chalcopyrite CuInSe2 [I-42d] / DFT-LDA (remark: without LO-TO splitting) / highest phonon wavenumber at q = 0 (without LO–TO splitting): 225 cm^-1 [expt.: highest zone-centre phonon 212 cm⁻¹ (unpolarised far-infrared reflectivity)]
Ga2AlP3 [#156], +1% biaxial strain in the (0001) plane / r²SCAN / lattice parameter a: 3.898 angstrom / c lattice constant: 9.409 angstrom / mass per unit volume: 3.478 g/cc / average nearest-neighbour interatomic distance: 2.366 angstrom / minimum first-shell distance around Al: 2.367 angstrom / longest center-to-vertex distance in the Al coordination polyhedron: 2.377 angstrom
MgAs2O6 [#162], -1.6% uniaxial strain along [11-20] / DD-r2SCANH / theoretical energy band gap: 7.26 eV
PbCdBr2I2 [C2/m] / N12 (remark: doubtful) / directional harmonic mean hole mass ⟨1/mh*⟩⁻¹: 0.943 m_e
CdGaBiSe [R3m] / r²SCAN / formation energy from the elements: -0.37 eV atom⁻¹
Na2BeS2 [#72] / mBEEF (remark: doubtful) / conduction-band effective mass: 0.35 m_e
Tl3NbO4 [#44] / GGA-PBEsol / volume per atom: 20.9 Å^3/atom
Ba3SnN [Pm-3m] / vdW-DF2 / K0: 32 GPa
GaS [#166] / rev-vdW-DF2 (remark: without LO-TO splitting) / highest phonon wavenumber at q = 0 (without LO–TO splitting): 354 cm^-1 [expt.: GaS (3R rhombohedral R-3m): highest zone-centre phonon 362 cm⁻¹ (film, Raman)]
Au3VTe4 [#215] / DFT-LDA / stiffness matrix element C44: 14.59 GPa / ν (Hill average): 0.291 / polycrystalline longitudinal sound velocity: 2.458 km s⁻¹ / transverse sound velocity vt of the polycrystalline aggregate: 1.335 km s⁻¹ / θD from elastic constants: 145.6 K
ScPtNiZn [#119] / HSE / theoretical energy band gap: 0.00 eV
CdZn3S3Se [R3m], +1.5% shear strain between [0001] and [11-20] / PET-MAD-S 1.6 (machine-learned potential) (remark: without LO-TO splitting) / highest phonon wavenumber at q = 0 (without LO–TO splitting): 331 cm^-1
RhAsTe [#198], on the lattice of RhAsSe / GGA-PBEsol (remark: without LO-TO splitting) / highest phonon wavenumber at q = 0 (without LO–TO splitting): 314 cm^-1
In5GaS8 [#82], at 6 GPa / r²SCAN / D(E) averaged from about 0.4 eV below to about 0.4 eV above EF: 0.181 states/eV per atom
InGa6P5As2 [#160], -2.25% uniaxial strain along [11-20], other dimensions held / PET-OMat-S (machine-learned potential) / min. optical phonon freq. at Γ (imag. as negative): 31.61 cm^-1
Ti4RhAu7 [#12] / PET-OMat-S (machine-learned potential) / volume per atom: 17.0 Å^3/atom